DFT results

Experiment gives SrCu2O2 (I41/amd) a band gap of 3.2 eV (p-type). With BEEF-vdW, we obtain for SrCu2O2 (I41/amd) a calculated smallest valence-to-conduction band separation at the same k-point of 1.84 eV.
When Ni3Al (Pm-3m) is measured, the shear modulus is 77.8 GPa (L1_2), the Young's modulus is 203.1 GPa (cubic L12, ceramic, 300 K), the Poisson's ratio is 0.308 (γ', polycrystalline average), the C11 is 223 GPa (single crystal, 300 K) and the C12 is 148.6 GPa (cubic, single crystal). Calculations on L12 trinickel aluminide with r²SCAN yield an isotropic shear modulus of 102 GPa, a Young's modulus of a randomly oriented polycrystal of 261 GPa, an isotropic Poisson ratio ν of 0.285, a stiffness matrix element C11 of 276 GPa, a stiffness matrix element C12 of 166 GPa and a stiffness matrix element C13 of 166 GPa.
Experimentally, GeTe (R3m) has an electronic permittivity of 36 (295 K). Calculations on beta-germanium monotelluride with revPBE yield a clamped-ion dielectric permittivity ε(∞) of 71.1.
In experiments on RbSn2Br5 (I4/mcm), a = 8.433, c = 14.735 Å (tetragonal, (NH4)Pb2Br5 type, 295 K, neutron powder diffraction). Calculations on RbSn2Br5 (I4/mcm, no. 140) with LAK yield a unit-cell parameter a of 8.716 Å and a unit-cell parameter c of 14.619 Å.
As measured, Li2PbGeS4 (I-42m) has an optical gap of 2.41 eV (reported as an indirect gap, at an unstated temperature). With HSE06, corrected for spin-orbit coupling, we obtain for Li2PbGeS4 (I-42m, no. 121) a calculated bandgap energy of 2.1 eV.
Measurements on MnS (Fm-3m) find a volume of 17.82 Å³/atom (diffraction). With r2SCAN0, we obtain for alpha-manganese(II) sulfide a V/N of 18 A^3/atom.
Calculations on TiNiSb (F-43m) with r2SCAN+D4 yield a calculated bandgap energy of 0.0 eV.
Experimentally, CsAu (Pm-3m) has an optical gap of 2.6 eV (optical absorption). Calculations on CsCl-type CsAu (Pm-3m) (on the r2SCAN structure) with G0W0@HSE06 yield a calculated bandgap energy of 2.4 eV.
In experiments on CuBr (F-43m), the highest zone-centre phonon is 135 cm⁻¹ (77 K, inelastic neutron scattering). Calculations on zincblende cuprous bromide with HSE06 (remark: without LO-TO splitting) yield a top zone-centre optical mode of 126 cm-1.
With vdW-DF-cx, we obtain for Tl2Te (dithallium telluride) (C2/c, no. 15) a unit-cell parameter a of 15.660 Å, a lattice constant b of 8.921 Å, a unit-cell parameter c of 31.049 Å and an interaxial angle β of 100.75 deg.
With PBE0, we obtain for MoOCl2 (molybdenum oxydichloride) (C2/m, no. 12) a spin moment of molybdenum of 0.76 Bohr magnetons.
When MgTiO3 (R-3) is measured, the bulk modulus is 161 GPa (single crystal, high-pressure single-crystal X-ray diffraction). With r2SCAN+rVV10, under hydrostatic pressure, we obtain for ilmenite-type magnesium metatitanate a compression modulus of 181 GPa.
In experiments on CePt (Cmcm), the formation enthalpy is -207.6 kJ/mol (298 K, high temperature calorimetry). With LDA, we obtain for CePt (Cmcm, no. 63) a ΔHf of -0.9 eV/atom.
Calculations on Ca4PrO(BO3)3 (praseodymium calcium oxyborate) (Cm, no. 8) with HSE06+D3 yield a clamped-ion dielectric permittivity ε(∞) of 2.93.
Calculations on LuNi (Pnma, no. 62) with RPBE yield a V/N of 20 A^3/atom.
Calculations on alpha-niobium dioxide (I41/a, no. 88) (with r2SCAN cell and atomic positions) with r2SCAN with independent particles and G0W0's gap (remark: at long wavelengths) yield an optical refractive index of 2.97 and a birefringence of 0.286.
Experiment gives ZrAl3 (I4/mmm) a volume of 17.26 Å³/atom (diffraction). With r2SCAN+D4, we obtain for D023 zirconium trialuminide a V/N of 17 A^3/atom.
Experiment gives Al2O3 (R-3c) a band gap of 8.8 eV (α (sapphire)). Calculations on α-aluminum oxide (with r2SCAN cell and atomic positions) with CAM-B3LYP yield a calculated bandgap energy of 11.6 eV.
In experiments on CaO (Fm-3m), the refractive index is 1.83 (cubic, at 589 nm, light microscopy). Calculations on rocksalt quicklime (Fm-3m, no. 225) (with r2SCAN cell and atomic positions) with r2SCAN with independent particles and r2SCAN's gap, at 589 nm yield an optical refractive index of 1.93 and a birefringence of 0.000.
Calculations on rocksalt calcium telluride (Fm-3m, no. 225) (r2SCAN+rVV10 optimized structure) with G0W0@PBE yield a calculated smallest valence-to-conduction band separation at the same k-point of 4.13 eV.
As measured, Y3Al5O12 (Ia-3d) has a Debye temperature of 747 K (garnet, from elastic constants). With B3LYP, we obtain for YAG (Y3Al5O12) (Ia-3d) a T_Debye of 741 K.
With r2SCAN+U+rVV10, we obtain for BiCu3O2(SeO3)2Cl francisite a ΔHf of -1.0 eV/atom.
In experiments on Co2MnSn (Fm-3m), the ordered moment is 0.75 μB (L2_1, for Co) and the ordered moment is 3.6 μB (L2_1, for Mn). Calculations on Co2MnSn (Fm-3m, no. 225) with MS2 yield a spin moment of cobalt of 1.00 Bohr magnetons and a spin moment of manganese of 3.16 Bohr magnetons.
As measured, TiFe (Pm-3m) has a C11 of 310 GPa (B2 (CsCl type), ultrasonic resonance and velocity) and a C12 of 86 GPa (B2 (CsCl type), ultrasonic resonance and velocity). With LDA, we obtain for CsCl-type TiFe an isotropic shear modulus of 103 GPa, a Young's modulus of a randomly oriented polycrystal of 268 GPa, an isotropic Poisson ratio ν of 0.304, a stiffness matrix element C11 of 442 GPa, a stiffness matrix element C12 of 120 GPa and a stiffness matrix element C13 of 120 GPa.